DFT results

Within r2SCAN0, MgBe2Zn2S5 in R3m is found to have a computed smallest direct gap of 5.053 eV. BAl<sub>2</sub>P<sub>2</sub>As in #156 was studied in r2SCAN-L, where its heat of formation equals -0.39 eV per atom. Within PBEsol+DMFT, TiNi<sub>4</sub>Pt in #216 (at 10 GPa) is found to have a maximum PM-phase persistent d-shell moment of 0.132 μ_B, a largest instantaneous d-shell magnetic moment of 1.604 μ_B and a ratio of the quasiparticle effective mass to the band mass of 1.499. Mn2Pd5Si in Pbam was studied in PBEsol (remark: not the ground state), where its electronic DOS in a window of about ±0.4 eV centered on the Fermi energy equals 0.426 states/eV per atom, its degree of spin polarisation around E<sub>F</sub> equals -11.98 % and its maximum local spin moment equals 3.967 μ_B. Within r²SCAN, Cs2AgBiCl6 double perovskite in Fm-3m (-0.75% biaxial strain in the (001) plane) is found to have a computed smallest direct gap of 3.160 eV. Y<sub>4</sub>InGaN<sub>2</sub> in #187 was studied in PBEsol, where its bulk modulus equals 93 GPa. Within HSE06, ScMn<sub>2</sub>Ga<sub>4</sub> in #139 (remark: doubtful) is found to have a Voigt–Reuss–Hill shear modulus of 43.48 GPa, a VRH Young's modulus of 108.0 GPa, a C<sub>11</sub> of 144.2 GPa, a C<sub>12</sub> of 67.20 GPa, a C<sub>13</sub> of 26.38 GPa and a C<sub>33</sub> of 113.3 GPa. Within r²SCAN, a two-dimensional (2D) nanosheet of As<sub>4</sub>S<sub>3</sub>Te<sub>3</sub> (+1.5% biaxial strain in its plane) is found to have a computed smallest direct gap of 1.159 eV. Within r²SCAN, Mo<sub>4</sub>Cr<sub>3</sub>WMn<sub>4</sub>Al<sub>4</sub> in #215 (remark: doubtful) is found to have an electronic DOS in a window of about ±0.4 eV centered on the Fermi energy of 0.657 states/eV per atom, a degree of spin polarisation around E<sub>F</sub> of 28.08 % and a maximum local spin moment of 3.385 μ_B. Within r²SCAN, LuPt2Ni in P4/mmm is found to have a bulk modulus of 183 GPa. NpRu2Ge2 in I4/mmm was studied in HSE06, where its computed band-gap energy equals 0.00 eV. ZrSe2 in P63mc was studied in HSEsol, where its computed smallest direct gap equals 1.779 eV. When ZrSe2 (P-3m1) is measured, the smallest direct gap is 1.61 eV. Within PBEsol, La<sub>3</sub>FeO<sub>6</sub> in #36 (no spin) is found to have a cell volume per atom of 15.2 Å^3/atom. VRu<sub>3</sub> in #44 was studied in PET-OMat-S (machine-learned potential), where its Voigt–Reuss–Hill shear modulus equals 124.9 GPa, its VRH Young's modulus equals 325.1 GPa, its ν<sub>VRH</sub> equals 0.302, its longitudinal wave velocity of the polycrystalline aggregate equals 6.395 km/s, its aggregate shear-wave velocity V<sub>S</sub> equals 3.408 km/s and its Debye characteristic temperature from elastic data equals 474.0 K. Hg<sub>2</sub>Cd<sub>5</sub>S<sub>7</sub> in #119 was studied in Stillinger-Weber (force field), where its Voigt–Reuss–Hill shear modulus equals 35.97 GPa, its VRH Young's modulus equals 90.67 GPa, its C<sub>11</sub> equals 114.1 GPa, its C<sub>12</sub> equals 30.94 GPa, its C<sub>13</sub> equals 43.63 GPa and its C<sub>33</sub> equals 103.3 GPa. Within PBEsol, Ag2FeSnS4 in Fmm2 (+1% biaxial strain in the (001) plane) is found to have a maximum local spin moment of 3.056 μ_B, an energy difference ΔE with respect to the unstrained lattice of 0.767 meV/atom and a mean biaxial stress (tension positive) of 0.576 GPa. Within MS-PBEl, PtCuAl<sub>2</sub> in #44 is found to have a cell volume per atom of 14.1 Å^3/atom. Within HSE12s, Zr<sub>2</sub>CoNiSi<sub>2</sub> in #12 (-1.5% uniaxial strain along [100]) is found to have a computed band-gap energy of 0.00 eV. Within MS-PBEl, Rh<sub>3</sub>CuAl<sub>4</sub> in #47 (remark: doubtful: it includes the strain energy of another functional's geometry) is found to have a heat of formation of -0.94 eV per atom. Within EAM (force field), Co<sub>4</sub>Ni<sub>3</sub> in #139 is found to have a C<sub>44</sub> of 110.6 GPa, a ν<sub>VRH</sub> of 0.323, a longitudinal wave velocity of the polycrystalline aggregate of 5.577 km/s, an aggregate shear-wave velocity V<sub>S</sub> of 2.852 km/s and a Debye characteristic temperature from elastic data of 427.1 K. zirconium dodecaboride in #225 was studied in r²SCAN, where its lowest zone-centre optic mode frequency (negative when imaginary) equals 195.7 cm-1. A two-dimensional (2D) nanosheet of Bi<sub>2</sub>O<sub>2</sub>ClBr (+1% biaxial strain in its plane) was studied in r²SCAN, where its average nearest-neighbor distance equals 2.602 angstrom, its z<sub>max</sub> − z<sub>min</sub> of the atomic positions equals 5.453 angstrom, its minimum distance from Bi to its nearest neighbors equals 2.328 angstrom and its longest Bi bond length in the first coordination shell equals 2.329 angstrom. Pb<sub>3</sub>ZnSTe<sub>3</sub> in #160 was studied in HSE06 (remark: without LO-TO splitting), where its highest optical phonon frequency at Γ equals 302 cm-1. Gd2WO6 in I-42m was studied in CHGNet 0.3.0 (machine-learned potential), where its C<sub>44</sub> equals 3.58 GPa and its ν<sub>VRH</sub> equals 0.430. Within r²SCAN, Pb4CdS4Te in I4/m (+1% uniaxial strain along [100]) is found to have a cell volume per atom of 27.3 Å^3/atom. Within HSE06, Co<sub>4</sub>Pd<sub>3</sub>Ni<sub>3</sub> in #156 (+1% uniaxial strain along [11-20]) is found to have an electronic DOS in a window of about ±0.2 eV centered on the Fermi energy of 0.324 states/eV per atom, a degree of spin polarisation around E<sub>F</sub> of -30.53 % and a maximum local spin moment of 2.268 μ_B. Within r²SCAN, Fe<sub>5</sub>Si in #189 (+1% biaxial strain in the (0001) plane, other dimensions held) is found to have a magnetic moment of 2.19 μB per atom. KLiZnO2 in C2/m (+1.2% uniaxial strain along [001]) was studied in SevenNet-l3i5 (machine-learned potential), where its cell volume per atom equals 13.5 Å^3/atom. Within HSE06, MnPdS<sub>2</sub> in #166 is found to have a computed band-gap energy of 0.00 eV. Ti3N in P6322 was studied in GFN1-xTB (tight binding), where its lowest zone-centre optic mode frequency (negative when imaginary) equals 163.4 cm-1. Within HSE06+D3(BJ), C2As2O6S2 in C2/c (at 6 GPa) is found to have a computed band-gap energy of 2.85 eV. Within PBEsol, ScAl3BN5 in R3m is found to have a m<sub>h</sub>* (harmonic average over directions) of 0.742 m0.